- AlB<sub>2</sub>PAs<sub>2</sub> in Imm2, No. 44: GGA-PBEsol incompressibility 116 GPa
- CaBiBS<sub>4</sub> in C2/m, No. 12, sheet, 1L: HISS+SOC calculated E<sub>g</sub>^dir 3.509 eV
- MnPt2Zn8 in Immm: r²SCAN+rVV10 (remark: not the ground state) volume per atom 14.3 Å3/atom
- AuAg12Sn3 in Amm2, neutral Au-on-Ag antisite (site 1 of 7), 32-atom cell: r²SCAN D(E) averaged from about 0.4 eV below to about 0.4 eV above E<sub>F</sub> 0.277 states/eV per atom
- V<sub>5</sub>Se<sub>8</sub> (vanadium selenide) in C2/m, No. 12, neutral antisite Se on the vanadium sublattice (site 1 of 3), supercell of 26 atoms, under selenium-rich conditions: r²SCAN (remark: doubtful) defect formation energy 1.45 eV
- AlB2-type TiB<sub>2</sub>, In on the Ti site, 1 out of 8: HSE12s D(E) averaged from about 0.4 eV below to about 0.4 eV above E<sub>F</sub> 0.114 states/eV per atom
- φ-AgIn2 in I4/mcm, Co substituting for In, 1 in 16: MACE-MPA-0 (machine-learned potential) substitution energy E<sub>sub</sub> 1.14 eV
- scheelite ScVO<sub>4</sub>(001) surface, 7.9 Å thin film: GGA-PBEsol calculated electronic band gap 2.42 eV [expt.: bulk ScVO4 (I41/amd): optical gap 3.49 eV (77 K, lowest band of the luminescence excitation spectrum)]
- Hf3Zr3RhSb2 in P31m, Ta substituting for Hf, 1 in 9: r²SCAN substitution energy E<sub>sub</sub> 0.69 eV
- Ca<sub>2</sub>Rh<sub>4</sub>AlSi<sub>3</sub> (calcium rhodium aluminum silicide) in C222, No. 21, In on the Si site (4-fold site), 1 out of 9: r²SCAN lattice parameter along the a axis 5.839 Å, lattice parameter b 5.827 Å, c 10.08 Å, mean dopant–neighbour distance over the 4 closest atoms 2.680 Å, ΔV<sub>atom</sub>/V<sub>atom</sub> 1.915 %
- SrGaSi in P-6m2: r²SCAN+rVV10 formation energy from the elements -0.57 eV per atom
- Ga<sub>5</sub>PAs<sub>3</sub>Sb in Cm, No. 8: HISS+SOC electron effective mass m* 0.08 m0